The (11-20) facet of ScInSe<sub>2</sub> [No. 166] (thickness t = 3.9 Å) was studied in MS2, where its electron affinity χ equals 3.50 eV.
The (0001) facet of CdO [No. 194] (thickness t = 11.8 Å) was studied in TASK, where its electron affinity χ equals 3.48 eV.
Within LDA, a sheet of SrH2S2 [P-3m1] (4 layers) is found to have an electron affinity χ of 1.93 eV.
Within LDA, the (110) surface of Pb4SnTe5 [I4/mmm] (9.6 Å film) is found to have an electron affinity χ of 4.06 eV.
The (100) surface of CsKPdH4 [I-4m2] (15.2 Å film) was studied in r²SCAN, where its electron affinity χ equals 1.69 eV.
Within HSEsol, the (11-20) facet of Ga<sub>5</sub>N<sub>2</sub>PAs<sub>2</sub> [No. 160] (thickness t = 7.3 Å) is found to have an electron affinity χ of 3.96 eV.
The (100) facet of ScBiO<sub>3</sub> [No. 62] (thickness t = 8.8 Å) was studied in r²SCAN, where its electron affinity χ equals 3.16 eV.
The (100) facet of ordered Ga<sub>0.2</sub>Al<sub>0.8</sub>As [No. 119] (thickness t = 8.0 Å) was studied in r²SCAN, where its electron affinity χ equals 4.09 eV.
Within TM, the (11-20) surface of Ga2BP3 [P3m1] (3.6 Å film) is found to have an electron affinity χ of 3.87 eV.
BiLi2RbCl6(11-20) surface [R-3] (9.9 Å thin film) was studied in r²SCAN (remark: doubtful: the cell's symmetry or starting geometry may have kept it from a lower structure), where its electron affinity χ equals 3.55 eV.
An isolated sheet of ordered HfPtS<sub>1.5</sub>Se<sub>2.5</sub> [No. 8] (1 layer thick) was studied in MGGAC (remark: doubtful), where its electron affinity χ equals 5.06 eV.
Within HSE, the (110) facet of Ga<sub>3</sub>PAs<sub>2</sub> [No. 36] (thickness t = 11.6 Å) is found to have an electron affinity χ of 3.60 eV.
Within r2SCAN+rVV10, the (11-20) surface of SrMnTeO6 [P312] (5.1 Å film) is found to have an electron affinity χ of 4.99 eV.
The (010) surface of ScAuSnS2Se [Cmcm] (14.0 Å film) was studied in r²SCAN, where its electron affinity χ equals 3.88 eV.
Within HSE, the (010) facet of CaO<sub>2</sub> [No. 15] (thickness t = 8.9 Å) is found to have an electron affinity χ of 1.13 eV.
Within GGA-PBEsol, the (10-11) surface of MgHfO3 [R-3] (8.7 Å film) is found to have an electron affinity χ of 2.73 eV.
Within HISS, an isolated sheet of Al<sub>2</sub>S<sub>2</sub>Se [No. 12] (4L) is found to have an electron affinity χ of 3.41 eV.
The (100) facet of PbS<sub>2</sub> [No. 58] (thickness t = 10.8 Å) was studied in mTASK, where its electron affinity χ equals 2.66 eV.
An isolated sheet of 3R-InSe (2L) was studied in PBEsol+D3, where its electron affinity χ equals 4.58 eV. Experiment gives InSe (layered, R3m) an electron affinity of 4.45 eV (few layers).
The (10-11) facet of CoAs<sub>2</sub>O<sub>6</sub> [No. 162] (thickness t = 9.1 Å) was studied in EV93 (remark: not the ground state), where its electron affinity χ equals 5.00 eV.
Within r²SCAN, a neutral S-on-Te antisite in a sheet of Ga2TeS (32-atom cell) (remark: doubtful) is found to have an electron affinity χ of 4.16 eV.
The (100) surface of Sr2CeO4 [Pbam] (15.2 Å film) was studied in GGA-PBEsol, where its electron affinity χ equals 2.95 eV.
A (010) film of CsRbTlBi (about 9 Å thick (on the ordered crystal's own axes), with Na for the outermost Rb) was studied in GGA-PBEsol, where its electron affinity χ equals 2.05 eV.
The (100) surface of CsRbBi2S4 [C2] (11.8 Å film) was studied in r²SCAN, where its electron affinity χ equals 2.93 eV.
Within HSE, the (100) facet of perovskite YRuO<sub>3</sub> (thickness t = 8.7 Å) is found to have an electron affinity χ of 3.58 eV.
The (101) facet of Ba<sub>3</sub>In<sub>2</sub>O<sub>4</sub>S<sub>2</sub> [No. 139] (thickness t = 4.2 Å) was studied in r2SCAN+D3(BJ)-ATM, where its electron affinity χ equals 3.59 eV.
Within r²SCAN, the (010) facet of CuHgO<sub>2</sub> [No. 12] (thickness t = 6.0 Å) is found to have an electron affinity χ of 4.90 eV.
The (100) facet of NaLi<sub>2</sub>AgI<sub>4</sub> [No. 121] (thickness t = 13.2 Å) was studied in LDA, where its electron affinity χ equals 3.32 eV.
The (010) surface of Sn2Te5 [C2/m] (8.6 Å film) was studied in GGA-PBEsol, where its electron affinity χ equals 4.10 eV.
A (11-20)-oriented film of BaCdOS (approximately 8 Å thick, indexed in the unit cell of the ordered structure) was studied in SG4, where its electron affinity χ equals 2.29 eV.
Within BLYP, the (010) facet of brookite (TiO<sub>2</sub>) (thickness t = 13.8 Å) is found to have an electron affinity χ of 5.16 eV. Experiment gives TiO2 (phase not stated) an electron affinity of 3.9 eV.
The (010) surface of MgCdSSe [Cm] (6.3 Å film) was studied in r²SCAN, where its electron affinity χ equals 3.43 eV.